Simulation summary

formula  space group  case  method  result  observed
WO3  P4/nmm  applied [001]–[110] shear of +3%  optB88-vdW  calculated minimum vertical band gap 0.571 eV  unstrained WO3 (P21/c): smallest direct gap = 3.5 eV (direct optical gap, photoelectrochemical)
AgAuN4Te2  P-1  +1.5% axial strain in the [010] direction  HSE06+D3  calculated minimum vertical band gap 1.165 eV; E_strained − E_unstrained 0.171 meV atom⁻¹; σ (uniaxial, tension positive) 0.156 GPa  -
AgNO3  R-3c  -  HSE06  calculated minimum vertical band gap 3.877 eV  -
CdTiTeO6  P312  lattice fixed to that of MgTiTeO6  DD-r2SCANH  calculated minimum vertical band gap 5.158 eV  -
ordered Mg0.5Zn0.5SiSb1.5P0.5  P1  +1.6% axial strain in the [001] direction  DD-r2SCANH  calculated minimum vertical band gap 1.418 eV  -
InB3N3P  R3m  -  HSE06  calculated minimum vertical band gap 1.188 eV  -
BaHfN2  P4/nmm  -  RS-DDH  calculated minimum vertical band gap 2.437 eV  smallest direct gap = 2.18 eV (298 K, diffuse reflectance)
Cs2CaCd2S4  C2/m  -  r2SCAN+SOC  calculated minimum vertical band gap 2.453 eV  -
Ag2CdSiTe4  I-42m  -  HSE12  calculated minimum vertical band gap 1.399 eV  -
YSbO3  R3m  -  HSE06  calculated minimum vertical band gap 4.891 eV  -
Mg3MoN4  Pmn21  -  HSE06  calculated minimum vertical band gap 4.408 eV  -
Cd2HfO4  C2/m  under biaxial strain of +1.5% in the (001) plane  r²SCAN  calculated minimum vertical band gap 2.264 eV  -
cinnabar-type HgTe  -  applied [11-20]–[0001] shear of +3.6%  HSE06  calculated minimum vertical band gap 1.421 eV; E_strained − E_unstrained 1.870 meV atom⁻¹; shear stress component 0.481 GPa  unstrained HgTe (zincblende, F-43m): band gap = 0.0 eV (298 K, zero-gap, direct)
IrSF  P3m1  -  evGW0@r2SCAN  calculated minimum vertical band gap 3.244 eV  -
CsBaHgSb  F-43m  -  vdW-DF3-opt2  calculated minimum vertical band gap 1.058 eV  -
Ga3AlSbP3  Pm  on the lattice of Ga3AlSbAs3  HSE06  calculated minimum vertical band gap 0.798 eV  -